Simulation summary

| compound | space group | system | theory | remark | computed band gap [eV] | experiment |
|---|---|---|---|---|---|---|
| RbAgGeF6 | P3m1 | +1.6% uniaxial strain along [0001], other dimensions held | HSE06@PBE | - | 5.03 | - |
| magnesium carbodiimide (MgCN<sub>2</sub>) | No. 166 | - | r2SCAN | - | 4.25 | - |
| Zn<sub>2</sub>CdS<sub>2</sub>Se | No. 119 | +2% [100] uniaxial strain | AM05 | - | 1.25 | - |
| Ni<sub>8</sub>CN | No. 225 | with the lattice vectors of Fe<sub>8</sub>CN | r2SCAN | - | 0.00 | - |
| TiSi<sub>3</sub>O<sub>8</sub> | No. 12 | - | PBE0 | - | 4.30 | - |
| YCI | - | 2D sheet, under an in-plane biaxial strain of -1.2% | LDA | - | 0.00 | - |
| lead ferrotantalate (Pb<sub>2</sub>FeTaO<sub>6</sub>) | No. 123 | - | LAK | not the ground state | 0.00 | - |
| Zn<sub>5</sub>Mg<sub>2</sub>O<sub>7</sub> | No. 160 | under biaxial strain of +1% in the (10-10) plane | r2SCAN | - | 1.42 | - |
| BiSbS3 | R3m | - | GW (G0W0 from PBEsol) | - | 0.64 | - |
| ZnMgCl<sub>4</sub> | No. 12 | under biaxial strain of +0.8% in the (100) plane | PBEsol+D3 | - | 4.56 | - |
| K2NaCl3 | P-3m1 | -2.4% biaxial strain in the (0001) plane | WC | - | 4.95 | - |
| Zr<sub>3</sub>Se<sub>5</sub>S | - | 2D sheet | HSE03 | - | 1.14 | - |
| HfSSe | No. 156 | - | GW (G0W0 from PBE) | - | 1.40 | - |
| TiZrS<sub>3</sub>Se | No. 156 | +2% [11-20] uniaxial strain | rev-vdW-DF2 | - | 0.00 | - |
| NaCl-type magnesium selenide | - | - | PBE0 | - | 3.31 | MgSe (zinc blende, F-43m): band gap 4.05 eV (300 K) |
| Ca<sub>2</sub>Li<sub>2</sub>SbAs | No. 25 | +2.4% [100] uniaxial strain | PBE | - | 0.00 | - |
| SnGeO<sub>4</sub> | No. 31 | +0.5% [100] uniaxial strain | GLLB-SC | - | 2.50 | - |
| aluminium nitride (AlN) | - | -4.5% uniaxial deformation along [11-20], cell otherwise fixed | GW (G0W0 from PBE) | - | 6.07 | unstrained AlN (adamantine, P63mc): band gap 6.2 eV (300 K) |
| silicon(IV) oxide (SiO<sub>2</sub>) | No. 56 | under biaxial strain of +1% in the (100) plane | HSE06@PBE | - | 7.50 | unstrained SiO2 (phase not stated): band gap 9.0 eV (indirect) |
| lead(II) zirconate (PbZrO<sub>3</sub>) | No. 38 | at p = 1.5 GPa | LDA | - | 2.55 | - |
| GaInS<sub>2</sub> | No. 160 | - | r2SCAN+D3(BJ) | - | 1.48 | - |
| ZnPt<sub>3</sub>O<sub>6</sub> | No. 65 | +1.5% [100] uniaxial strain | HSE06@PBE | - | 1.16 | - |
| AlGaCu<sub>2</sub>O<sub>4</sub> | No. 164 | +3% biaxial strain parallel to (0001), zero out-of-plane strain | PBE | - | 0.99 | unstrained CuAl0.5Ga0.5O2 (alloy, R-3m): band gap 2.84 eV (optical absorption) |
| cubic distrontium silicide | - | - | r2SCAN | - | 0.53 | - |